Computed values

r²SCAN gives ScRuGa (P-62m, hexagonal) an average volume per atom of 16.2 Å^3/atom.
PET-MAD-S 1.6 (machine-learned potential) gives NaCuMgSnSe4 (I-4) a ΔHf of -0.80 eV per atom.
r2SCAN+rVV10 gives Mo4STe7 (P3m1) (-1% uniaxial strain along [0001]) an elastic strain energy of 0.352 meV per atom and a longitudinal stress in uniaxial tension (+) or compression (−) of -0.472 GPa.
GGA-PBEsol predicts that Sr2CuAg (P4/mmm, tetragonal) has a Debye temperature ΘD from the average sound velocity of 202.4 K.
DFT-LDA predicts that Sr2SbBr (R-3m, rhombohedral) (remark: doubtful: it includes the strain energy of another functional's geometry) has a ΔHf of -1.58 eV per atom.
HSE gives Si7C (I-42m, tetragonal) a calculated min. direct gap of 0.975 eV.
GGA-PBEsol gives Cs2PdPt2Se4 (Fmmm, orthorhombic) (remark: doubtful) a static dielectric constant κ of 10.8.
HSE gives ZrMo2N3 (R32, rhombohedral) a calculated bandgap of 0.00 eV.
SG4 gives Nb2VRh (P4/mmm) (+1.5% biaxial strain in the (001) plane) an average volume per atom of 15.6 Å^3/atom.
GGA-PBEsol predicts that Hf2N2S (P-3m1) has a ΔHf of -1.90 eV per atom.
rev-vdW-DF2 gives LiZnSn (F-43m, cubic) an average volume per atom of 19.5 Å^3/atom.
GFN1-xTB (tight binding) gives Ti6O (P-31m, trigonal) (+1% uniaxial strain along [11-20]) a lowest Γ-point phonon frequency excluding acoustic modes (imaginary reported as negative) of 158.1 cm-1.
optPBE-vdW gives In4PAsSb2 (Pmm2, orthorhombic) (+1% biaxial strain in the (001) plane) a lowest Γ-point phonon frequency excluding acoustic modes (imaginary reported as negative) of 35.46 cm-1.
HISS predicts that La4Se3S3 (Pmc21, orthorhombic) has a bulk modulus of 67 GPa.
GGA-PBEsol predicts that Ca2HfZrSb2P2 (P2/m) has a bulk modulus of 70 GPa.
HSE12s predicts that TaMo2N3 (Amm2) has an average volume per atom of 10.1 Å^3/atom.
r2SCAN+D3(BJ) gives AuBr3 (P-1, triclinic) a calculated min. direct gap of 1.114 eV.
HSE gives Ag3PS4 (Pmn21) (+0.5% biaxial strain in the (001) plane) a calculated min. direct gap of 2.203 eV, an elastic strain energy of 0.241 meV per atom and an average in-plane normal stress (+ tensile, − compressive) of 0.359 GPa. When unstrained Ag3PS4 (Pmn21) is measured, the band gap is 2.43 eV (powder, diffuse reflectance).
HISS predicts that YZrCu2 (Amm2, orthorhombic) has an average volume per atom of 19.7 Å^3/atom.
HISS predicts that Sr3Bi2Se6 (R-3m, rhombohedral) (-0.5% uniaxial strain along [1-100]) has a calculated min. direct gap of 1.474 eV.
GGA-PBEsol predicts that TiO2 (Pmn21, orthorhombic) (on the lattice of HfO2) (remark: without LO-TO splitting) has an ω_max(Γ) of 597 cm-1. In experiments on unstrained TiO2 (rutile, P42/mnm), the highest zone-centre phonon is 826 cm⁻¹ (Raman-active B2g mode).
GGA-PBEsol predicts that Pb3ZnSTe3 (Amm2, orthorhombic) has a ΔHf of -0.35 eV per atom.
r²SCAN predicts that PdPbF6 (R-3, rhombohedral) (-1% biaxial strain in the (0001) plane) has a static dielectric constant κ of 10.3.
DFT-LDA gives MgPt6Cu (Fm-3m, cubic) a ΔHf of -0.34 eV per atom.